Measurements on InP (F-43m) find a volume of 25.03 Å³/atom (diffraction). At the GFN1-xTB (tight binding) level, wurtzite InP (space group P6₃mc) shows an atomic volume of 26.7 Å^3/atom.